formula  space group  case  theory  remark  E_vac − EF [eV]  measured
FeMoSi2(001) surface  P21  slab thickness = 4.7 Å  PBE  -  3.93  -
HfZrS2Te2  -  2D sheet  rSCAN  -  5.14  -
AuCuSn2  Imm2  (010) surface, 15.7 Å film  BLYP  -  4.20  -
silver (Ag)  Fm-3m  (111) surface, slab thickness = 18.7 Å  PBEsol  -  4.55  work function 4.46 eV ((111) face)
PtAu  -  thin (110)-oriented layer, film thickness ~12 Å, {100}-oriented with respect to the parent cubic axes  PBE  -  5.49  -
LaGa2  -  thin (11-20)-oriented layer, roughly 8 Å in thickness, outermost Ga sites occupied by Si  PBEsol+D3(BJ)  -  3.90  -
Y2Sc3N5  -  thin (100)-oriented layer, approximately 10 Å thick, {211} in cubic notation, with indium replacing the outermost yttrium  PBEsol  -  5.08  -
CaH2O2  -  neutral calcium vacancy (V_{Ca}) in a sheet, calculated in a cell of 35 atoms  r2SCAN  -  5.73  -
HfNb2CN2(001) surface  Immm  slab thickness = 4.7 Å  PBEsol  -  3.68  -
TiNiSi4(11-20) surface  R-3m  slab thickness = 5.5 Å  RPBE  -  4.37  -
HfZrSi4  Pmma  (100) surface, 3.7 Å film  PBE  -  4.24  -
hafnium ditelluride (HfTe2)  P-3m1  2D sheet, 2-layer  LDA  -  5.03  -
TiPtSi2  Pmn21  (100) surface, 4.0 Å film  PBEsol  -  4.68  -
corundum V2O3  R-3c  (0001) surface, 4.7 Å film  r2SCAN+D3(BJ)-ATM  -  3.30  V2O3 (R-3c): work function 4.9 eV (average for clean surface)
C54 titanium disilicide(100) surface  -  slab thickness = 6.0 Å  SCAN  -  4.01  TiSi2 (Fddd): work function 3.95 eV
α-Sr2VO4  I4/mmm  (001) surface, 18.8 Å film  r2SCAN+rVV10  -  2.05  -
HfSiSe  P4/nmm  (100) surface, 3.6 Å film  revTPSS  -  4.56  -
Sc2In3AlN6  -  thin (010)-oriented layer, film thickness ~10 Å, plane indexed on the ordered lattice, P replacing the outermost N atoms  HSE03  doubtful  4.55  -
Na3WMo2O6(100) surface  C2/m  slab thickness = 15.2 Å  PBE  -  3.11  -
hcp Pd  P63/mmc  (0001) surface, 9.1 Å film  LDA  -  5.73  Pd (Fm-3m): work function 4.97 eV (after 1000 h outgassing at 900 K, photoelectric)
HfTiGe2Si2(100) surface  C2  slab thickness = 8.8 Å  PBEsol  -  3.98  -
K  Im-3m  (110) surface, 11.2 Å film  PBEsol  -  2.45  work function 2.39 eV (single crystal, (110) face)
fluorite-type AuGa2(111) surface  -  slab thickness = 14.3 Å  r2SCAN  -  4.35  -
VNbO4  P21/c  (010) surface, 7.1 Å film  PBEsol  -  5.22  -
Pt3Se4Te2  P3m1  2D sheet, 2-layer  LDA  doubtful  5.04  -
TaSnSe4  P2/m  2D sheet, 2-layer  optB88-vdW  -  5.63  -
TiTaSi4(110) surface  C2/m  slab thickness = 10.3 Å  PBE  -  3.66  -
tin diselenide (SnSe2)  -  substitutional bismuth on the tin site (Bi_{Sn}) in a sheet, 25% Bi doping  r2SCAN  -  5.88  -
vanadium (V)  Im-3m  (311) surface, slab thickness = 5.9 Å  PBE  -  3.90  V (bcc, Im-3m): work function 4.3 eV (photoelectric emission)
Ag3Sn(100) surface  Pmmn  slab thickness = 4.7 Å  LDA  -  4.78  -
Ti4Al2CN  P-3m1  (10-10) surface, 5.2 Å film  LDA  -  4.25  -
W2MoN3(010) surface  Cm  slab thickness = 5.7 Å  PBE  -  4.42  -